We ran HSE06 hybrid DFT on Hf3NbNi2 in Fmm2 and found that its calculated electronic band gap is 0.00 eV. We ran r2SCAN meta-GGA on tetragonal Au-Zn compound Au2Zn in I4/mmm and found that its calculated electronic band gap is 0.00 eV. We ran WC on trigonal In-Ga-Bi compound InGaBi2 in P3m1 and found that its calculated electronic band gap is 0.00 eV. We ran HSE12 on tetragonal Co-Tl-Al compound Co3TlAl2 in P4/mmm and found that its calculated electronic band gap is 0.00 eV. When orthorhombic HfSi2C3 in Imm2 is calculated with PBE0-1/3, the calculated electronic band gap is 2.44 eV. When VMoSi4C6 in P3m1 is calculated with HISS, the calculated electronic band gap is 0.00 eV. We ran RS-DDH+SOC on CdGe3I8 in R-3m and found that its calculated electronic band gap is 2.55 eV. When In5P3As2 in R3m is calculated with HSE06 hybrid DFT, the calculated electronic band gap is 0.88 eV. Experimentally, In5P3As2 (alloy, F-43m) has a band gap of 0.93 eV (film, 4 K, photoluminescence). We ran HSE06 hybrid DFT on Ca4AsS2Cl in I4/mmm and found that its calculated electronic band gap is 2.24 eV. When rhombohedral Al5P3Sb2 in R3m is calculated with evGW@r²SCAN, the calculated electronic band gap is 0.95 eV. When triclinic BaPbBr4 (barium lead bromide) in P-1 is calculated with vdW-DF2, the calculated electronic band gap is 2.72 eV. When rhombohedral KBr2 (potassium bromide) in R-3m is calculated with DD-r²SCANH, the calculated electronic band gap is 3.97 eV. We ran SOGGA11 on rhombohedral ZrSe2 (zirconium selenide) in R-3m (external pressure of 2 GPa) and found that its calculated electronic band gap is 0.15 eV. Experimentally, ZrSe2 (phase not stated) at ambient pressure has a band gap of 1.2 eV (single crystal, 298 K, indirect, E perpendicular to c, optical transmission). We ran HSE12 on hexagonal Mo-Co-Ag compound Mo2Co3Ag in P-6m2 and found that its calculated electronic band gap is 0.00 eV. We ran r²SCAN+SOC on orthorhombic Ta-V-W compound Ta3V2W in Cmmm (same cell size and shape as Ta3Nb2W) and found that its calculated electronic band gap is 0.00 eV. We ran r2SCAN meta-GGA on AgInGa4S4Se4 in P-42m and found that its calculated electronic band gap is 0.78 eV. When rhombohedral PbZrO3 (lead zirconium oxide) in R-3 is calculated with DD-RSH-CAM, the calculated electronic band gap is 4.66 eV. When tetragonal Y-Sc-Pt compound Y3ScPt4 in P4/mmm is calculated with HSE06 hybrid DFT, the calculated electronic band gap is 0.00 eV. We ran HSE06 hybrid DFT on monoclinic CsK2Rb2F5 (cesium potassium rubidium fluoride) in C2/m (ε_[001] = -1%, uniaxial) and found that its calculated electronic band gap is 7.68 eV. We ran rev-vdW-DF2 on Si3GeC6 in Cm (-1.5% biaxial strain in the (100) plane) and found that its calculated electronic band gap is 0.92 eV. When chalcopyrite ZnGeAs2 (ε_[100] = -1%, uniaxial) is calculated with DD-r²SCANH, the calculated electronic band gap is 0.94 eV. When unstrained ZnGeAs2 (I-42d) is measured, the band gap is 1.15 eV. We ran HSE06 hybrid DFT on rhombohedral MgCd4Te5 (magnesium cadmium telluride) in R3m and found that its calculated electronic band gap is 1.72 eV. We ran PBEsol0 on LaInO3 in P63/mmc (at 4 GPa) and found that its calculated electronic band gap is 4.32 eV. We ran evGW0@r²SCAN on monoclinic MgV2O6 (magnesium vanadium oxide) in C2/m (ε_[100] = -1.2%, uniaxial) (remark: doubtful: a label or description may not fit the structure that was computed) and found that its calculated electronic band gap is 5.41 eV.